| Compound | Symmetry | System | Theory | Remark | Result | observed |
|---|---|---|---|---|---|---|
| intermetallic YCoAl<sub>5</sub> | #123 | - | OFR2 | - | calculated band gap 0.00 eV | - |
| SnSi<sub>7</sub> (tin silicide) | #38 | - | HSE | - | calculated band gap 0.77 eV | - |
| Fe<sub>2</sub>Si (iron silicide) | #164 | +2.25% [0001]/[11-20] shear strain | HSE | - | net moment 1.65 μB/atom | - |
| Ti<sub>4</sub>CN<sub>3</sub> | #164 | - | HSE | doubtful: it includes the strain energy of another functional's geometry | energy of formation -1.49 eV/atom | - |
| Fr2Na2TeSe | Imma | - | r2SCAN+D4 | - | mean electron mass 0.22 m_e | - |
| PdSb<sub>2</sub> (palladium antimonide) | #58 | - | PET-MAD-S 1.6 (machine-learned potential) | - | volume 24.0 Å³/atom | PdSb2 (Pa-3): volume 22.51 Å³/atom (diffraction) |
| Sn<sub>2</sub>O<sub>3</sub> (tin oxide) | #14 | (001)-plane biaxial strain: -0.75% | GGA-PBEsol | - | calculated smallest direct gap 1.464 eV | - |
| Pb<sub>3</sub>Zn<sub>2</sub>Te<sub>5</sub> (lead zinc telluride) | #119 | in the Hg<sub>3</sub>Zn<sub>2</sub>Te<sub>5</sub> lattice | HSE | - | calculated band gap 0.41 eV | - |
| intermetallic Pd<sub>3</sub>Mg | #166 | - | AM05 | - | density of states within about 0.4 eV of the Fermi level 0.836 states/eV per atom | - |
| Ti<sub>2</sub>Si (titanium silicide) | #140 | - | HSE | - | volume 15.3 Å³/atom | - |
| Mg<sub>2</sub>Sr<sub>3</sub>BaSbAs<sub>3</sub> | #8 | - | r²SCAN | - | calculated band gap 1.21 eV | - |
| intermetallic ScZrMn<sub>4</sub> | #216 | - | HSE | - | calculated band gap 0.00 eV | - |
| La<sub>2</sub>NaC<sub>3</sub>O<sub>9</sub>F | #187 | - | SevenNet-l3i5 (machine-learned potential) | - | bulk modulus 86 GPa | - |
| V6ZnAu | Pm-3 | - | DFT-LDA | - | density of states within about 0.2 eV of the Fermi level 1.809 states/eV per atom; largest spin moment on one atom 0.000 μB; spin polarisation near the Fermi level 2.93 % | - |
| TaCo<sub>2</sub>B<sub>4</sub> (tantalum cobalt boride) | #71 | - | GGA-PBEsol | - | elastic Debye temperature 750.7 K | - |
| TaHfInC (tantalum hafnium indium carbide) | #187 | - | PET-MAD-S 1.6 (machine-learned potential) | without LO-TO splitting | top optical phonon 600 cm-1 | - |